DFT results

| Crystal | Space group | System | experiment | Method | Remark | Result |
|---|---|---|---|---|---|---|
| Ba2PtSe | P4/mmm | - | - | GGA-PBEsol | - | elastic constant C13 13.78 GPa; elastic constant C33 95.76 GPa; elastic constant C44 13.72 GPa; polycrystalline Poisson's ratio ν (Hill average) 0.281; polycrystalline longitudinal sound velocity 3.192 km s⁻¹; transverse wave speed c_T in a polycrystalline solid 1.763 km s⁻¹ |
| RuNb₂Ti₂ | No. 166 | - | - | SCAN | doubtful: it includes the strain energy of another functional's geometry | mixing energy relative to Ti₄Ru and Nb₄Ru in the R3̄m structure 55.49 meV/atom |
| Ru₅Mo₂W | No. 42 | - | - | r2SCAN meta-GGA | - | a-axis length 5.527 angstrom; length of lattice vector b 8.808 angstrom; c-axis length 9.412 angstrom; density 12.77 g/cm^3; nearest-neighbor distance averaged over all atoms 2.634 angstrom |
| GaHBr | No. 71 | - | - | DFT-LDA | - | calculated minimum direct band gap 2.057 eV |
| GaInPSb | No. 156 | - | - | HSE06 hybrid DFT | - | calculated minimum direct band gap 0.579 eV |
| Al₄ZnAs₄S | No. 160 | - | - | PET-OMat-S (machine-learned potential) | without LO-TO splitting | highest phonon wavenumber at q = 0 (without LO–TO splitting) 436 cm⁻¹ |
| Cu₂Rh | No. 139 | - | - | PBEsol+SOC | - | density of states N(E) averaged over approximately E_F ± 0.2 eV 1.039 states/eV per atom |
| WTa | No. 65 | - | - | DFT-LDA | - | density of states N(E) averaged over approximately E_F ± 0.2 eV 0.682 states/eV per atom; average v_F 7.053 10⁵ m/s; direction-averaged ω_p 8.210 eV; orientation-averaged ρλ product 6.309 10⁻¹⁶ Ω m² |
| SrZrF6 | Cmme | - | - | DD-RSH-CAM | - | calculated minimum direct band gap 12.71 eV |
| VCs₃O₂S₂ | No. 44 | - | - | HSE06 hybrid DFT | - | calculated band-gap energy 3.4 eV |
| Lu₂SiS | No. 166 | on the lattice of Sc2SiS | - | GGA-PBEsol | without LO-TO splitting | highest phonon wavenumber at q = 0 (without LO–TO splitting) 389 cm⁻¹ |
| PdCs₂ClBr₃ | No. 38 | - | - | vdW-DF3-opt1 | - | volume 38 Å³/atom |
| LiRbH₂I₄ | No. 23 | - | - | HISS | - | calculated band-gap energy 5.0 eV |
| CuAu2NiIn | P3m1 | - | - | GGA-PBEsol | - | density of states N(E) averaged over approximately E_F ± 0.2 eV 0.563 states/eV per atom; elastic constant C11 146.9 GPa; elastic constant C12 140.2 GPa; elastic constant C13 100.8 GPa; elastic constant C33 186.9 GPa; elastic constant C44 0.01 GPa |
| Al₂Ni₅ | No. 166 | - | - | SevenNet-0 (machine-learned potential) | - | volume 11 Å³/atom |
| SnCu₂S₂Se | No. 44 | - | - | GGA-PBEsol | - | lowest ω_opt(Γ) (< 0 if imaginary) 62.41 cm⁻¹; average lattice thermal conductivity at 300 K 5.978 W/m-K; average lattice thermal conductivity of the isotopically pure crystal at 300 K 6.075 W/m-K |
| ZnCdSSe | No. 8 | - | Cd0.5Zn0.5S0.5Se0.5 (wurtzite, P63mc): band gap = 2.45 eV (film, 300 K, optical transmission) | DD-RSH-CAM | - | calculated band-gap energy 2.6 eV |
| NiRuLa | No. 74 | - | - | HSE06 hybrid DFT | doubtful: it includes the strain energy of another functional's geometry | formation energy from the elements -0.2 eV atom⁻¹ |
| SnMn₄Mg₄Si₂Ge | No. 107 | - | - | HSE06 hybrid DFT | - | volume 19 Å³/atom |
| A15 AuTa₃ | - | +1% uniaxial strain along [001] | - | MACE-MPA-0 (machine-learned potential) | - | E_strain 1.242 meV/atom; uniaxial stress (tension positive) 2.259 GPa |
| Ga₅InCa₄Si₂ | No. 44 | - | - | HSE06 hybrid DFT | - | volume 23 Å³/atom |
| half-Heusler RhZrSb | - | on the lattice of NbRhSb | - | MS2 | - | calculated band-gap energy 1.3 eV |
| Ba2SrBi2 | P-3m1 | - | - | DFT-LDA | doubtful: the gap is so narrow that the bands may be crossed or inverted | calculated minimum direct band gap 0.107 eV |
| SnCa₂Se₄ | No. 55 | - | - | GGA-PBEsol | - | bulk modulus B 50 GPa |